Simulation summary

formula	space group	case	theory	remark	result	lab value
FeCo₄Al₅	P4/mmm, #123	-	PBEsol+DMFT	-	largest long-lived d-shell local moment in the paramagnetic state 0.473 μB; instantaneous d-shell moment (maximum over sites) 1.671 μB; quasiparticle mass enhancement 1.488	-
MgC₂	P4₂/mnm, #136	+1.6% biaxial strain in the (001) plane	PET-OMAD-S (machine-learned potential)	-	energy difference ΔE with respect to the unstrained lattice 4.532 meV/atom; mean in-plane stress σ∥ (positive = tensile) 3.449 GPa	-
rock salt GaP	-	-	PBEsol	-	volume 16.5 Å^3/atom	GaP (F-43m): volume 20.24 Å³/atom (diffraction)
BeZnSeTe	Pmm2	-2% biaxial strain in the (010) plane	PBEsol	without LO-TO splitting	highest phonon wavenumber at q = 0 (without LO–TO splitting) 498 cm-1	-
Ir₂BC₃	Fmm2, #42	-	LDA	-	DOS within ~0.4 eV of EF 0.237 states/eV per atom	-
Mg₂PdO₃	Immm, #71	-	PBEsol	-	ΔHf -1.83 eV/atom	-
Ag₂MnGaSe₄	Ama2, #40	-	r2SCAN	doubtful: it includes the strain energy of another functional's geometry	relative energy E_rel (reference: I4̄ ordering) 13.26 meV/atom	-
Ag₂HfSe₃	C2/m, #12	at 2 GPa	r2SCAN	-	hole eff. mass (directional harmonic avg.) 0.772 mₑ	-
Rb₂CaMgAs₂	P4̄m2, #115	-	HSE06	-	volume 31.8 Å^3/atom	-
C₁₀H₂₄P₂O₄	C2/m, #12	-	r²SCAN+D3(BJ)	doubtful	unit-cell parameter a 12.23 Å; cell parameter along the c axis 8.057 Å	-
VPt₂S₂Se₄	P3̄m1, #164	spins ferromagnetic	r2SCAN	-	magnetic moment per atom 0.15 μ_B/atom	-
Pb₃H₄Br₂	P3̄m1, #164	-	LDA	-	frequency of the lowest Γ-point optical mode (negative values denote imaginary frequencies) -284.0 cm-1	-
Cu₂TiO₄	Fd3̄m, #227	on the lattice of Fe2TiO4	r2SCAN	-	DOS within ~0.4 eV of EF 0.600 states/eV per atom; spin polarization P close to the Fermi level -99.53 %; highest spin moment of any atom 0.651 μB	-
YC2	C2/c	-	HSE06	-	volume 14.0 Å^3/atom	YC2 (I4/mmm): volume 13.95 Å³/atom (diffraction)
Hg₂STe	R3m, #160	-	PET-OMAD-S (machine-learned potential)	-	frequency of the lowest Γ-point optical mode (negative values denote imaginary frequencies) 15.02 cm-1	-
C₁₀H₄Bi₂S₂	P2₁/c, #14	-	r²SCAN+D3(BJ)	-	volume 14.2 Å^3/atom	-